DFT results

| Compound | Symmetry | System | Method | Remark | Result | experiment |
|---|---|---|---|---|---|---|
| CrIr2 intermetallic | P-62m, no. 189 | neutral Ir vacancy (12-fold site), supercell of 27 atoms, under chromium-rich conditions | r2SCAN+rVV10 | - | formation energy 2.2 eV | - |
| Ca6MgGa intermetallic | C2/m, no. 12 | Zn on the Ga site, 1 out of 4 | HSE06 | - | density of states within about 0.4 eV of the Fermi level 0.676 states/eV per atom | - |
| MoSe3TeW | Pmm2, no. 25 | neutral Se self-interstitial, periodic cell with 24 atoms | HSE06 | doubtful: the cells may differ in a second way, such as a distortion that only some of them made, so their differences needn't come from the stated change | theoretical widest gap near the Fermi level 0.715 eV; theoretical gap between filled and empty levels 0.715 eV | - |
| Fe6Ga2N | P4/mmm | S substituting for N, 1 in 4 | r²SCAN | - | lattice constant a 3.862 Å; lattice constant c 7.307 Å; mean distance from the doped site to its 6 nearest neighbours 2.111 Å; change in volume per atom 3.743 % | - |
| YAgS2 (yttrium silver sulfide) | C2, no. 5 | (100) facet, 16.6 Å slab | HSE06 | - | surface energy 0.5 J/m2 | - |
| Au3GaSn intermetallic | P2_1/m, no. 11 | (100) facet, 10.9 Å slab | r2SCAN+SOC | doubtful: it includes the strain energy of another functional's geometry | surface energy 0.6 J/m2 | - |
| Ba2OsH6 (barium osmium hydride) | Fm-3m, no. 225 | neutral Ba vacancy, periodic cell with 36 atoms | SCAN | - | net spin moment of the cell 2 μB; largest spin moment on one atom 0.464 μB | - |
| Ba3FeN3 (barium iron nitride) | P6_3/m, no. 176 | S on the N site, 1 out of 12 | HSE12s | doubtful: the run may have ended in a false, metastable or unconverged electronic or spin state | largest spin moment on one atom 2.151 μB | - |
| Y3Ni2AuIn3 intermetallic | P-62m, no. 189 | (10-10) facet, 19.5 Å slab | AM05 | doubtful | density of states within about 0.2 eV of the Fermi level 0.714 states/eV per atom | - |
| Zr4Bi2Sb | I-42d | P substituting for Sb, 1 in 4 | PET-OMat-S (machine-learned potential) | doubtful: the cell isn't fully relaxed | substitution energy -0.9 eV | - |
| Hf3ZrC2S2 | P3m1 | neutral Hf vacancy (site 2 of 3), 32-atom cell | r2SCAN-L | - | density of states within about 0.4 eV of the Fermi level 0.234 states/eV per atom | - |
| Ni3Sn2 intermetallic | R-3m, no. 166 | (10-11) facet, 17.6 Å slab | GGA-PBEsol | - | density of states within about 0.2 eV of the Fermi level 0.674 states/eV per atom | - |
| BiGaO3 (bismuth gallium oxide) | Pnma, no. 62 | (001) facet, 10.8 Å slab | r2SCAN+D3(BJ) | doubtful: the cells may differ in a second way, such as a distortion that only some of them made, so their differences needn't come from the stated change | ionization potential 5.0 eV | - |
| La2Sc intermetallic | - | (110) surface slab, about 10 Å thick, with cerium in place of the outermost lanthanum | GGA-PBEsol | - | magnetic moment 0.3 μB/atom | - |
| Zr5Pb3Se (zirconium lead selenide) | P6_3/mcm, no. 193 | - | LDA | - | density of states within about 0.4 eV of the Fermi level 0.546 states/eV per atom | - |
| MoWCo3Pt4 intermetallic | Cm, no. 8 | - | LDA | doubtful: it includes the strain energy of another functional's geometry | formation energy -0.2 eV/atom | - |
| Hf2Zr5MoC4N4 | Fmm2 | close pair | r²SCAN | - | density of states within about 0.4 eV of the Fermi level 0.252 states/eV per atom | - |
| Al3In3P5Sb | P3m1, no. 156 | - | r²SCAN | - | lattice constant a 4.084 Å; lattice constant c 20.25 Å | - |
| V2MoCr | Fm-3m | Hf substituting for Mo, 1 in 8 | PET-OMat-S (machine-learned potential) | - | substitution energy 1.1 eV | - |
| InAl3As3Sb | Pm | Sn substituting for Al (next to 4 As), 1 in 12 | r²SCAN | - | lattice constant a 5.935 Å; lattice constant b 4.214 Å; lattice constant c 8.403 Å; mean distance from the doped site to its 4 nearest neighbours 2.726 Å; change in volume per atom 2.310 % | - |
| Ag2IrF6 (silver iridium fluoride) | P-31m, no. 162 | Co on the Ag site, 1 out of 6 | HISS | - | net spin moment of the cell 5 μB; largest spin moment on one atom 2.774 μB | - |
| CdHg3Te4 (cadmium mercury telluride) | Amm2, no. 38 | - | GGA-PBEsol | - | density 6.955 g/cm³; mean distance to the nearest neighbour 2.794 Å; lattice constant a 4.604 Å; lattice constant b 11.30 Å; lattice constant c 11.24 Å; mean distance from Cd to its 4 nearest neighbours 2.824 Å | - |
| TaMoCo5Al intermetallic | Amm2, no. 38 | neutral Al-on-Co antisite defect (site 3 of 3), periodic cell with 32 atoms | HSE06 | - | density of states within about 0.4 eV of the Fermi level 0.486 states/eV per atom | - |
| Ti6RuSi11 | P1 | close pair | r²SCAN | doubtful | interaction energy of the pair (negative for attraction) -0.375 eV | - |
| ZrBi intermetallic | P4/nmm, no. 129 | - | PET-OMAD-S (machine-learned potential) | - | volume 24 Å³/atom | ZrBi (Cmcm): volume 24.80 Å³/atom (293 K, diffraction) |
| cupric oxide (CuO) | P4_2/mmc, no. 131 | P on the O site, doped with 5% phosphorus | LDA | - | density of states within about 0.4 eV of the Fermi level 0.500 states/eV per atom | - |
| TaMoO4 (tantalum molybdenum oxide) | I4_1md, no. 109 | (100) facet, 10.3 Å slab | r²SCAN | - | mean distance to the nearest neighbour 1.937 Å; distance between the film's outermost nuclei 9.527 Å; shortest distance between two atoms 1.846 Å | - |
| MgIn2Ga intermetallic | I-4m2, no. 119 | (110) facet, 6.6 Å slab | SevenNet-l3i5 (machine-learned potential) | - | surface energy 0.4 J/m2 | - |
| Al8C3N4 | R-3m | As substituting for Al (next to 1 N), 1 in 24 | r²SCAN | - | density of states within about 0.4 eV of the Fermi level 0.124 states/eV per atom | - |
| BeGeN2 (010) | Pna2_1, no. 33 | 8.9 Å slab | HSE06 | - | theoretical smallest direct gap 3.861 eV | bulk BeGeN2 (Pmc21): band gap 4.9 eV (powder, diffuse reflectance) |
| Co4HfIr4Sc4Zr3 | P-43m, no. 215 | - | GGA-PBEsol | - | magnetic moment 0.2 μB/atom | - |
| SrO4Cl2 | Ccce | sheet, 2 layers | PBEsol+D3 | doubtful | hole mass (harmonic mean over directions) 2.899 m_e | - |